DFT results

Within PBEsol, Fe3Co2O5 (R-3m) (uniaxial strain ∥ [0001]: -1.5%) is found to have an a-axis length of 3.079 Å, a c-axis lattice parameter of 34.21 Å, a D_calc of 6.483 g/cm3, a mean NN distance of 2.103 Å, a distance from cobalt to the closest atom in its first coordination shell of 2.095 Å and a distance from cobalt to the furthest atom in its first coordination sphere of 2.111 Å.
GeSi9 (R3m) was studied in LDA, where its a-axis length equals 3.842 Å, its c-axis lattice parameter equals 47.00 Å, its D_calc equals 2.699 g/cm3, its mean NN distance equals 2.345 Å, its distance from silicon to the closest atom in its first coordination shell equals 2.338 Å and its distance from silicon to the furthest atom in its first coordination sphere equals 2.385 Å.
AgCuIn (I4mm) was studied in PBEsol, where its a-axis length equals 3.311 Å, its c-axis lattice parameter equals 8.948 Å, its D_calc equals 9.690 g/cm3 and its mean NN distance equals 2.724 Å.
Within PBEsol, SiO2 (Pna2_1) (uniaxial strain ∥ [001]: +3.6%) is found to have an a-axis length of 5.055 Å, a c-axis lattice parameter of 5.212 Å, a D_calc of 2.156 g/cm3, a mean NN distance of 1.629 Å, a distance from oxygen to the closest atom in its first coordination shell of 1.629 Å and a distance from oxygen to the furthest atom in its first coordination sphere of 1.632 Å. As measured, unstrained SiO2 (amorphous, fused quartz) has a density of 2200 kg/m³ (298 K).
Within PBE, Sc2MoN2O2 (P-6m2) (2.5 GPa) is found to have an a-axis length of 3.239 Å, a c-axis lattice parameter of 9.358 Å, a D_calc of 4.803 g/cm3, a mean NN distance of 2.102 Å and a mean bond length between the Sc site and its 6 nearest neighbours of 2.265 Å.
SnPtS2Se2 (P3m1) was studied in rVV10, where its a-axis length equals 3.778 Å, its c-axis lattice parameter equals 11.05 Å, its D_calc equals 6.517 g/cm3 and its mean NN distance equals 2.592 Å.
FePtNi6 (Pmm2) was studied in PBEsol, where its a-axis length equals 4.078 Å, its lattice parameter b equals 5.034 Å, its c-axis lattice parameter equals 4.347 Å, its D_calc equals 11.22 g/cm3, its mean NN distance equals 2.471 Å and its distance from iron to the closest atom in its first coordination shell equals 2.479 Å.
Within PBEsol, ordered AlP0.5As0.5 (R3m) (+4.5% isotropic strain within the (0001) plane) is found to have an a-axis length of 4.119 Å, a c-axis lattice parameter of 18.88 Å, a D_calc of 2.872 g/cm3, a mean NN distance of 2.418 Å, a distance from aluminum to the closest atom in its first coordination shell of 2.374 Å and a distance from aluminum to the furthest atom in its first coordination sphere of 2.502 Å.
Mn2CoAgSb2 (R3m) (-1% uniaxial strain along [11-20]) was studied in PBE, where its a-axis length equals 4.298 Å, its c-axis lattice parameter equals 21.65 Å, its D_calc equals 7.538 g/cm3, its mean NN distance equals 2.534 Å, its distance from silver to the closest atom in its first coordination shell equals 2.701 Å and its distance from silver to the furthest atom in its first coordination sphere equals 2.863 Å.
Within PBE, Cu3Sn (Pmmn) is found to have an a-axis length of 4.346 Å, a lattice parameter b of 5.499 Å, a c-axis lattice parameter of 4.905 Å, a D_calc of 8.766 g/cm3, a mean NN distance of 2.650 Å and a distance from copper to the closest atom in its first coordination shell of 2.619 Å. When it is measured, a = 4.32, b = 5.49, c = 4.74 Å (diffraction, on the paper's own axes) and the density is 8.9 g/cm³ (orthorhombic Cu3Ti type).
EuAu3Ge (P4/nmm) was studied in PBE+U, where its a-axis length equals 6.396 Å and its c-axis lattice parameter equals 5.523 Å.
Within PBE, Hf2VCN2 (Immm) (remark: doubtful) is found to have an a-axis length of 3.192 Å, a lattice parameter b of 4.390 Å, a c-axis lattice parameter of 9.498 Å, a D_calc of 11.18 g/cm3, a mean NN distance of 2.195 Å and a distance from nitrogen to the closest atom in its first coordination shell of 2.195 Å.
Ga2LuAlO6 (R3) (uniaxial strain ∥ [0001]: -2%) was studied in PBE, where its a-axis length equals 5.206 Å, its c-axis lattice parameter equals 13.31 Å, its D_calc equals 6.974 g/cm3, its mean NN distance equals 1.956 Å, its distance from lutetium to the closest atom in its first coordination shell equals 2.145 Å and its distance from lutetium to the furthest atom in its first coordination sphere equals 2.360 Å.
Within PBE, YZrTe2 (R-3m) (6 GPa) is found to have an a-axis length of 4.195 Å, a c-axis lattice parameter of 19.99 Å, a D_calc of 7.119 g/cm3, a mean NN distance of 2.919 Å and a mean bond length between the Te site and its 6 nearest neighbours of 2.940 Å.
Within PBE, Li4InGe (P-6m2) is found to have an a-axis length of 4.617 Å, a c-axis lattice parameter of 5.612 Å, a D_calc of 3.449 g/cm3 and a mean NN distance of 2.649 Å.
SmMn2Pd9 (R-3m) was studied in PBE, where its a-axis length equals 5.263 Å and its c-axis lattice parameter equals 26.23 Å.
A sheet of PtSSe was studied in PBEsol, where its a-axis length equals 3.614 Å, its mean NN distance equals 2.426 Å and its thickness t measured between outermost atomic centres equals 2.519 Å.
Within LDA, CsPbBr3 (I4/mcm) is found to have an a-axis length of 7.940 Å, a c-axis lattice parameter of 11.78 Å, a D_calc of 5.184 g/cm3, a mean NN distance of 3.054 Å and a shortest Pb nearest-neighbor distance of 2.923 Å. In experiments on CsPbBr3 (orthorhombic, Pnma), the density is 4.87 g/cm³ (300 K).
Within PBE, TaNb2CO2 (Cm) is found to have an a-axis length of 7.862 Å, a lattice parameter b of 2.969 Å, a c-axis lattice parameter of 5.946 Å, a D_calc of 9.982 g/cm3, a mean NN distance of 2.234 Å and a conventional-cell β of 100.0 °.
Within r2SCAN, Ti3Al3C5 (P6_3/mmc) (+1% isotropic strain within the (0001) plane) is found to have an a-axis length of 3.245 Å, a c-axis lattice parameter of 26.08 Å, a D_calc of 3.975 g/cm3, a mean NN distance of 2.065 Å, a distance from aluminum to the closest atom in its first coordination shell of 1.873 Å and a distance from aluminum to the furthest atom in its first coordination sphere of 2.027 Å.
La2PbHfO6 (R-3) (3 GPa) was studied in r2SCAN, where its a-axis length equals 6.141 Å, its c-axis lattice parameter equals 14.42 Å, its D_calc equals 8.036 g/cm3, its mean NN distance equals 2.171 Å, its distance from oxygen to the closest atom in its first coordination shell equals 2.077 Å and its distance from oxygen to the furthest atom in its first coordination sphere equals 2.077 Å.
Within LDA, RbPbI2Br (Pmmm) is found to have an a-axis length of 4.362 Å, a lattice parameter b of 5.672 Å, a c-axis lattice parameter of 8.205 Å, a D_calc of 5.124 g/cm3, a mean NN distance of 3.204 Å and a distance from rubidium to the closest atom in its first coordination shell of 4.006 Å.
Within PBE, ordered Hg0.5Zn0.5S0.75Se0.25 (P3m1) (-1.2% isotropic strain within the (11-20) plane) is found to have an a-axis length of 4.052 Å, a c-axis lattice parameter of 26.72 Å, a D_calc of 6.105 g/cm3, a mean NN distance of 2.433 Å, a distance from zinc to the closest atom in its first coordination shell of 2.325 Å and a distance from zinc to the furthest atom in its first coordination sphere of 2.490 Å.
ordered Mg0.5Cd1.5CuO3 (P3m1) was studied in r2SCAN, where its a-axis length equals 3.563 Å, its c-axis lattice parameter equals 14.82 Å, its D_calc equals 5.958 g/cm3, its mean NN distance equals 2.051 Å, its distance from copper to the closest atom in its first coordination shell equals 1.859 Å and its distance from copper to the furthest atom in its first coordination sphere equals 2.154 Å.
Cr11Mn4Ge5 (R-3m) was studied in PBE, where its a-axis length equals 4.131 Å and its c-axis lattice parameter equals 50.65 Å.
Within PBEsol, FePtNi2 (Pmm2) (+1.5% uniaxial strain along [100]) is found to have an a-axis length of 3.737 Å, a lattice parameter b of 3.671 Å, a c-axis lattice parameter of 10.52 Å, a D_calc of 12.71 g/cm3, a mean NN distance of 2.509 Å and a distance from iron to the closest atom in its first coordination shell of 2.438 Å.
Hg3S2Se (Imm2) was studied in PBEsol, where its a-axis length equals 4.209 Å, its lattice parameter b equals 12.64 Å, its c-axis lattice parameter equals 5.967 Å, its D_calc equals 7.790 g/cm3 and its mean NN distance equals 2.561 Å.
ZrRuSi (P-62m) was studied in r2SCAN, where its a-axis length equals 6.680 Å, its c-axis lattice parameter equals 3.697 Å, its D_calc equals 7.683 g/cm3, its mean NN distance equals 2.579 Å, its distance from zirconium to the closest atom in its first coordination shell equals 2.732 Å and its distance from zirconium to the furthest atom in its first coordination sphere equals 3.039 Å. Experiment gives it a = 6.684, c = 3.672 Å.
Within PBE+U, Gd2Ni14Sn3 (R3m) is found to have an a-axis length of 8.621 Å and a c-axis lattice parameter of 12.56 Å.
ordered Sn0.25Si0.25Ge0.5 (Cm) (-3% isotropic strain within the (100) plane) was studied in PBEsol, where its a-axis length equals 13.79 Å, its lattice parameter b equals 3.996 Å, its c-axis lattice parameter equals 11.33 Å, its D_calc equals 5.102 g/cm3, its mean NN distance equals 2.453 Å and its distance from tin to the closest atom in its first coordination shell equals 2.547 Å.
Within PBE+U, Sr4Fe6MoO16 (Fmm2) is found to have an a-axis length of 14.16 Å, a lattice parameter b of 14.21 Å and a c-axis lattice parameter of 10.10 Å.
NbO2 (I4_1/amd) (uniaxial strain ∥ [110]: -1%) was studied in r2SCAN, where its a-axis length equals 4.006 Å, its c-axis lattice parameter equals 8.809 Å, its D_calc equals 5.869 g/cm3, its mean NN distance equals 2.004 Å, its distance from oxygen to the closest atom in its first coordination shell equals 2.004 Å and its distance from oxygen to the furthest atom in its first coordination sphere equals 2.153 Å. Experimentally, unstrained NbO2 (I41/a) has a density of 5.9 g/cm³ (X-ray).